Calculations on Ba3Zn4Si4 in Immm with AM05 yield a density of states within about 0.4 eV of the Fermi energy of 0.333 states/eV per atom.

With GGA-PBEsol, we obtain for RhCo4Ga5 in P4/mmm a ΔE_f of -0.40 eV atom⁻¹.

With r²SCAN, we obtain for a (11-20) slab of Sc2AsTe in P63/mmc (thickness t = 9.8 Å) an E_surf of 1.08 J m-2.

With BLYP, we obtain for Ba2CaNi3Sn3Ge6 in Fmm2 (remark: doubtful: it includes the strain energy of another functional's geometry) a ΔE_f of -0.28 eV atom⁻¹.

Calculations on substitutional Co (Co_Mn) (site 1 of 4) in Mn in I-43m (1 of 29 replaced) with GGA-PBEsol yield a spin polarisation near the Fermi level of 3.47 %.

Calculations on a (010) slab of PdNiAu2Sn6 in P21/c (thickness t = 6.4 Å) with r²SCAN yield an E_surf of 0.56 J m-2.

With HSE, we obtain for a (010) slab of Sc3GaAlN5 in Imm2 (thickness t = 8.8 Å) an avg. NN distance r_NN of 2.114 Å, a z_max − z_min of the slab's atomic positions of 6.691 Å and a minimum distance between any two atoms of 2.059 Å.

With GGA-PBEsol, we obtain for Cs4Cu3NiAs4 in P1 a density of states within about 0.4 eV of the Fermi energy of 0.596 states/eV per atom, a spin polarisation near the Fermi level of -3.14 %, a maximum local spin moment of 0.133 μB and an enthalpy of mixing ΔH_mix from the C2/m end members CsCuAs and CsNiAs of 2.469 meV atom⁻¹.

With r²SCAN, we obtain for a neutral Cu antisite on the Mn site (Cu_Mn) in CuMnTe2 in P-4m2 (supercell size: 32 atoms) an average displacement of first-nearest-neighbor atoms away from the defect site of -0.107 Å and a maximum atomic displacement in the host lattice of 0.108 Å.

Calculations on ZrTiSnS6 in P1 with rev-vdW-DF2 yield a lattice parameter a of 3.585 Å, a cell length b of 6.810 Å, a lattice parameter c of 8.663 Å, a mass per unit volume of 3.796 g/cm^3, an avg. NN distance r_NN of 2.477 Å and a mean interatomic distance between zirconium and its 6 nearest neighbouring atoms of 2.564 Å.

With LDA, we obtain for Sr2Ca2SbBiO in I4mm (remark: doubtful: it includes the strain energy of another functional's geometry) a ΔE_f of -1.78 eV atom⁻¹.

With HSE, we obtain for a Cu substitutional on Au (Cu_Au) in Pd2AuSe3 in P-3m1 (1 of 6 replaced) a density of states within about 0.4 eV of the Fermi energy of 0.215 states/eV per atom.

Calculations on the (100) surface of KP in P212121 (6.0 Å film) with HISS yield a VBM depth below vacuum of 3.04 eV.

With HISS+SOC, we obtain for a (110) slab of CaMgAu2 in P4/mmm (thickness t = 7.2 Å) (remark: doubtful: it includes the strain energy of another functional's geometry) an E_surf of 0.71 J m-2.

With HSE, we obtain for Sc5SbSe4 in Immm (remark: doubtful: it includes the strain energy of another functional's geometry) a ΔE_f of -1.61 eV atom⁻¹.

Calculations on In substituting for Bi in a sheet of Pd5BiSe2 (1 in 4) with r2SCAN+SOC (remark: doubtful: it includes the strain energy of another functional's geometry) yield a substitution energy E_sub of -1.56 eV.

With r²SCAN, we obtain for Sr8Si3GeO16 in P1 a volume per atom of 14.3 A^3/atom.

Calculations on Hf2Ni2GaBi in I-42d with GGA-PBEsol yield a volume per atom of 18.0 A^3/atom.

With HSE, we obtain for a (110) slab of FeCo2 in C2/m (thickness t = 6.8 Å) a net magnetic moment μ of 2.30 Bohr magnetons per atom.

Calculations on LaScPt2 in P4/mmm with r²SCAN yield a volume per atom of 20.9 A^3/atom.

Calculations on V5Ge in Cmmm with HSE (remark: doubtful: it includes the strain energy of another functional's geometry) yield a ΔE_f of -0.29 eV atom⁻¹.

Calculations on In substituting for Si in Cu2HgSiS2Se2 in Fmm2 (1 in 4) with optB86b-vdW yield a calculated maximum bandgap in the neighbourhood of the Fermi energy of 0.234 eV and a calculated energy separation between the highest filled and lowest empty states of 0.000 eV.

Calculations on an In substitutional on Ti (In_Ti) in Ruddlesden–Popper Sr3Ti2O7 (1 of 8 replaced) with N12 yield a net spin magnetisation per cell of 0.951 μB and a maximum local spin moment of 0.098 μB.

Calculations on a (100) slab of In8Se (thickness of about 11 Å, with substitution of the outermost In by Al) with HSE yield a work function Φ of 4.13 eV.

With GGA-PBEsol, we obtain for a neutral Zr antisite on the Pt site (Zr_Pt) in Zr2PtPdCu2In2 in P-4m2 (32-atom cell, μ_i = μ_i(pure element)) an energy of formation of 3.17 eV.

In the lab, NdB3O6 (C2/c) shows a = 9.832, b = 8.093, c = 6.377 Å (single crystal, single-crystal X-ray diffraction, on the paper's own axes). Calculations on NdB3O6 in C2/c with GGA-PBEsol yield a lattice parameter a of 9.738 Å, a cell length b of 8.033 Å and a lattice parameter c of 6.334 Å.

Calculations on the neutral F self-interstitial (F_i) in FrAgGeF6 in P312 (supercell size: 27 atoms) with r²SCAN yield a net spin magnetisation per cell of 1 μB and a maximum local spin moment of 0.325 μB.

With optB86b-vdW, we obtain for ζ′-Au5Sn a density of states within about 0.4 eV of the Fermi energy of 0.269 states/eV per atom.

Calculations on Ba2Au6ZnGa in R-3m with r2SCAN+SOC yield a density of states within about 0.4 eV of the Fermi energy of 0.403 states/eV per atom.

With r²SCAN, we obtain for a Pb substitutional on Sb (Pb_Sb) in Zr5Sb3As in P63/mcm (1 of 12 replaced) a lattice parameter a of 8.643 Å, a lattice parameter c of 5.947 Å, a mean distance between the dopant and its 13 nearest neighbours of 3.240 Å and a relative change in mean atomic volume of 0.297 %.

Calculations on TiTeSe4O12 in P-1 with HSE06+BSE yield a reflectance at 589 nm of 17.03 % and a refractive index n (λ = 589 nm) of 2.405.

Calculations on Sb substituting for Se in Fr3TeSe in P3 (1 in 6) with r²SCAN yield a net spin magnetisation per cell of 1 μB and a maximum local spin moment of 0.271 μB.